DFT results

GGA-PBE gives YAlSe₃ (space group R32, #155) (remark: doubtful: it includes the strain energy of another functional's geometry) a formation energy of -1.23 eV/atom.

GGA-PBE gives ScTaMo₂ (space group P2/m, #10) (+2% (001) biaxial strain, out-of-plane dimension fixed) a density of states within about 0.2 eV of the Fermi level of 1.032 states/eV per atom, a mean Fermi velocity of 3.895 10⁵ m/s, an energy relative to the unstrained cell of 15.89 meV/atom and a mean in-plane stress, positive in tension of 7.155 GPa.

GGA-PBEsol predicts that LiAsF₆ (space group R3̄, #148) (-1% axial strain in the [112̄0] direction) has a lowest optical phonon at the zone centre (negative if imaginary) of 85.90 cm⁻¹, a mean electronic relative permittivity of 2.068 and a long-wavelength refractive index (mean over directions) of 1.438.

PET-OMAD-S (machine-learned potential) predicts that MgIr2O4 (space group Fd-3m) (remark: without LO-TO splitting) has a highest zone-center phonon of 608 cm-1.

GGA-PBE gives Sc₂InAlO₆ (space group R3, #146) (R3 configuration, 100% heteroatomic pairs) a volume of 11.4 Å³/atom.

r²SCAN predicts that WTaIrPt (space group Pmm2, #25) (external pressure of 8 GPa) has a longest distance from Ta to its first shell of neighbours of 2.838 Å and a change in volume of -2.425 %.

PET-MAD-S 1.6 (machine-learned potential) predicts that Ca₃ZnF₈ (space group Cmmm, #65) has a formation energy of -3.80 eV/atom.

GGA-PBEsol predicts that Mn₂ZnAl (space group P4/mmm, #123) (-1.6% axial strain in the [001] direction) has a density of states within about 0.2 eV of the Fermi level of 0.689 states/eV per atom, a mean Fermi velocity of 3.617 10⁵ m/s, a spin polarisation near the Fermi level of -48.35 %, a largest spin moment on one atom of 2.434 μB, an energy relative to the unstrained cell of 1.227 meV/atom and a uniaxial stress, positive in tension of -1.317 GPa.

vdW-DF2 gives MgCaO₂ (space group P3m1, #156) (remark: doubtful: it includes the strain energy of another functional's geometry) a formation energy of -3.07 eV/atom.

GGA-PBEsol predicts that Cu2NF (space group P-4m2) has a density of states within about 0.2 eV of the Fermi level of 0.331 states/eV per atom and a mean Fermi velocity of 3.509 10⁵ m/s.

PET-MAD-S 1.6 (machine-learned potential) predicts that Al2NP (space group P3m1) has a formation energy of -0.82 eV/atom.

GGA-PBEsol predicts that HfW2MoN4 (space group P-6m2) (+1% uniaxial strain along [0001]) has a mean transverse strain of -0.270 %.

PET-OMat-S (machine-learned potential) predicts that Al6N5As (space group Cm) has a volume of 12.2 Å³/atom.

r²SCAN predicts that a free-standing 2D crystal of WMoS₂Se₂ has an electron affinity of 4.12 eV.

rev-vdW-DF2 predicts that SnGeO4 (space group Pnc2) (-3% biaxial strain in the (001) plane) has a theoretical smallest direct gap of 1.666 eV.

PET-OMat-S (machine-learned potential) predicts that PbGe₃ (space group P6₃mc, #186) (remark: without LO-TO splitting) has a highest zone-center phonon of 239 cm-1.

HSE06@PBE gives SiGe₃O₈ (space group Immm, #71) a theoretical smallest direct gap of 3.745 eV.

GGA-PBEsol predicts that ScPb2NbO6 (space group Amm2) has a hole mass (harmonic mean over directions) of 0.569 m_e, a shear modulus (Hill average) of 49.17 GPa, a Young's modulus (Hill average) of 128.2 GPa, a Poisson's ratio (Hill average) of 0.304 and a longitudinal speed of sound in a polycrystal of 4.719 km/s.

PET-OMat-S (machine-learned potential) predicts that YSn₂Pb (space group P4/mmm, #123) (remark: without LO-TO splitting) has a highest zone-center phonon of 132 cm-1.

GGA-PBE gives Ga5AlN6 (space group P3m1) (-3.6% biaxial strain in the (10-10) plane, other dimensions held) an energy relative to the unstrained cell of 43.28 meV/atom and a mean in-plane stress, positive in tension of -17.90 GPa.

Vashishta (force field) gives SiO₂ (space group Ama2, #40) ((100) plane strained biaxially by -2%) a volume of 14.1 Å³/atom. When unstrained SiO2 (P3221) is measured, the volume is 12.57 Å³/atom (diffraction).

PET-OMat-S (machine-learned potential) predicts that Cs₂MoCl₃Br₃ (space group R3m, #160) has an elastic constant C44 of 3.45 GPa, a Poisson's ratio (Hill average) of 0.298, a longitudinal speed of sound in a polycrystal of 1.952 km/s, a transverse speed of sound in a polycrystal of 1.047 km/s and an elastic Debye temperature of 105.7 K.

GGA-PBEsol predicts that monoclinic HfO₂ ((001) plane strained biaxially by -0.75%) has a volume of 11.2 Å³/atom. In the lab, unstrained HfO2 (P21/c) shows a volume of 11.53 Å³/atom (diffraction).

GGA-PBEsol gives Ti₄C₃ (space group R3m, #160) (+2% axial strain in the [0001] direction) a mean transverse strain of -0.276 %.

GGA-PBEsol predicts that HfV₂N₃ (space group P3̄m1, #164) (lattice fixed to that of HfZr₂N₃) has a density of states within about 0.2 eV of the Fermi level of 0.624 states/eV per atom, a spin polarisation near the Fermi level of 20.93 %, a largest spin moment on one atom of 0.458 μB, a Drude plasma energy (mean over directions) of 2.605 eV, a Drude plasma energy (in the basal plane) of 2.922 eV and a Drude plasma energy (along c) of 1.810 eV.

AM05 gives theta-TaN (space group P6̄m2, #187) a density of states at the Fermi level of 0.034 states/eV per atom.

GGA-PBEsol predicts that WNbSi₂ (space group Pmc2₁, #26) (remark: doubtful: it includes the strain energy of another functional's geometry) has a formation energy of -0.32 eV/atom.

Tersoff (force field) predicts that GeSi₂ (space group I4̄m2, #119) (+2% axial strain in the [001] direction) has a volume of 21.0 Å³/atom.

PET-MAD-S 1.6 (machine-learned potential) gives TiGe (space group P6₃/mmc, #194) a volume of 21.8 Å³/atom.

r²SCAN predicts that Ni₃Sn₂Sb₂ (space group Cm, #8) ((001) plane strained biaxially by -2.4%) has a theoretical band gap of 0.00 eV.

DFT-LDA predicts that MoNiSi (space group F4̄3m, #216) has a magnetic moment of 0.36 μB/atom.

HSE06@PBE predicts that CdSiO₃ (space group C2/m, #12) ((100) plane strained biaxially by -1.5%) has a theoretical smallest direct gap of 3.812 eV. As measured, unstrained CdSiO3 (P21/c) has a band gap of 5.1 eV (powder, 10 K, synchrotron UV-VUV luminescence excitation edge).